MoNbO₈V₂ in Cmmm, No. 65, biaxial ε_∥ = -2%, (100) plane; DFT-PBE; cell parameter a: 6.677 angstrom; lattice parameter b: 6.628 angstrom; c-axis length: 5.703 angstrom; ρ_calc: 5.510 g/cc; average nearest-neighbor distance: 1.938 angstrom; min. O–1NN distance: 1.904 angstrom
LiHg3 in P63/mmc, +2.4% biaxial strain in the (0001) plane; DFT-PBEsol; volume per atom: 20.5 Å3/atom
ferroelectric NNaO₂, [001], [100] shear strain component = +4.5%; DFT-PBEsol (remark: without LO-TO splitting); maximum zone-center phonon frequency (no LO-TO splitting): 1343 cm-1 [experiment: unstrained NNaO2 (Imm2): highest zone-centre phonon 1327 cm⁻¹ (powder, Raman)]
Cl₃CrCs in C2/m, No. 12; MACE-MPA-0 (machine-learned potential) (remark: not the ground state); volume per atom: 30.1 Å3/atom [experiment: Cl3CrCs (P63mc): volume 28.38 Å³/atom (diffraction)]
MgZn2O3 in P3m1, at 2 GPa; vdW-DF-cx; volume per atom: 12.0 Å3/atom
SnSi2 in Cm, +3.6% uniaxial strain along [100]; PET-OMat-S (machine-learned potential); volume per atom: 25.6 Å3/atom
Ni₃O₁₂PbTi₄ in Im3̄, No. 204; PBE+U; E_f: -2.55 eV/atom
B2 MnPd, biaxial ε_∥ = +3%, (110) plane; DFT-PBEsol; ρ_calc: 9.159 g/cc; average nearest-neighbor distance: 2.619 angstrom; min. Pd–1NN distance: 2.619 angstrom; longest center-to-vertex distance in the Pd coordination polyhedron: 2.720 angstrom; out-of-plane strain ε_⊥ for the (110) orientation: -2.791 %
CaHf₂O₇Sr₂ in I4mm, No. 107, external pressure of 4.5 GPa; DFT-PBE; cell parameter a: 4.081 angstrom; c-axis length: 20.46 angstrom; ρ_calc: 6.668 g/cc; average nearest-neighbor distance: 2.152 angstrom; min. Sr–1NN distance: 2.299 angstrom; longest center-to-vertex distance in the Sr coordination polyhedron: 2.890 angstrom
AlO₆Sb₂Ti in Pmm2, No. 25; DFT-PBE; volume per atom: 12.7 Å3/atom
MgBi in P-6m2, +2% biaxial strain in the (0001) plane; DFT-PBEsol (remark: doubtful); out-of-plane strain ε_⊥ for the (0001) orientation: -3.407 %
fcc Au; DFT-r2SCAN; bulk modulus B_0: 154 GPa [experiment: bulk modulus 165 GPa (typical value)]
Pb4S2TeSe in Pm; PET-OMAD-S (machine-learned potential) (remark: doubtful: it includes the strain energy of another functional's geometry); E_f: -0.44 eV/atom
Hf3SnO8 in P-43m; DFT-PBE; E_f: -3.01 eV/atom
LaNaO₆Zr₂ in Amm2, No. 38; DFT-PBEsol; E_f: -3.23 eV/atom
Co₅Fe₂Pt₃ in P3m1, No. 156; DFT-PBEsol; magnetization M: 1.43 Bohr magnetons per atom
BiPd in P6₃/mmc, No. 194; LDA (VWN); DOS near E_F (about ±0.2 eV): 0.479 states/eV per atom; Fermi-surface average of v_F: 8.579 10⁵ m/s
MoO₅Zr in Pmn2₁, No. 31; DFT-PBE; average electron effective mass: 1.08 m₀
MnFeCo2 in I-4m2; PET-OMat-S (machine-learned potential) (remark: not the ground state); G_VRH: 101.3 GPa; Young's modulus (Voigt–Reuss–Hill average): 240.1 GPa; C11: 201.6 GPa; C12: 114.9 GPa; C13: 81.73 GPa; C33: 190.6 GPa
BaNbO₆SrZr in F4̄3m, No. 216, biaxial ε_∥ = +0.8%, (110) plane; DFT-PBEsol; DOS near E_F (about ±0.2 eV): 0.206 states/eV per atom; strain energy: 1.606 meV atom⁻¹; avg. in-plane stress (+ = tension): 2.417 GPa
HT-clinoenstatite MgO₃Si; PBE+D3(BJ); calculated E_g (direct): 4.639 eV [experiment: MgO3Si (enstatite, Pbca): band gap 8.8 eV (300 K, normal-incidence specular reflectance)]
RuCu in P-6m2; DFT-PBE; DOS near E_F (about ±0.2 eV): 1.233 states/eV per atom; Fermi-surface average of v_F: 3.689 10⁵ m/s
CuO₆Sr₂W in Fm3̄m, No. 225; DFT-PBE (remark: doubtful: it includes the strain energy of another functional's geometry); E_f: -2.20 eV/atom
c-Si; GW (G0W0 from PBE); calculated E_g (direct): 3.171 eV [experiment: smallest direct gap 3.4 eV (298 K, at Γ)]
CsF₆Pb₂Tl in R3, No. 146, biaxial ε_∥ = -1%, (0001) plane; PBE0@PBE; calculated E_g: 5.19 eV
CN₃Nb₃Ti in P4/mmm, No. 123; PET-OMat-S (machine-learned potential); volume per atom: 10.8 Å3/atom
BIn₂Sb₃ in P3̄m1, No. 164; DFT-r2SCAN; volume per atom: 24.3 Å3/atom
fluorite CaF₂, uniaxial strain ∥ [001]: -1%; DFT-PBE; strain energy: 0.772 meV atom⁻¹; longitudinal stress in uniaxial tension (+) or compression (−): -1.385 GPa
PdPt2 in P-3m1; DFT-PBE; ρ_calc: 17.75 g/cc; average nearest-neighbor distance: 2.792 angstrom; cell parameter a: 2.792 angstrom; c-axis length: 6.882 angstrom; average distance from the Pt site to its 12 nearest neighbors: 2.801 angstrom
FeGaO₆Sb₂ in R3, No. 146; DFT-r2SCAN (remark: doubtful: it includes the strain energy of another functional's geometry); E_f: -1.57 eV/atom
CoNi₄Si₁₀ in I4/m, No. 87; SCAN; DOS near E_F (about ±0.4 eV): 0.205 states/eV per atom
Cr2ZrTiN4 in Pmm2; DFT (LDA) (remark: doubtful: it includes the strain energy of another functional's geometry); E_f: -1.38 eV/atom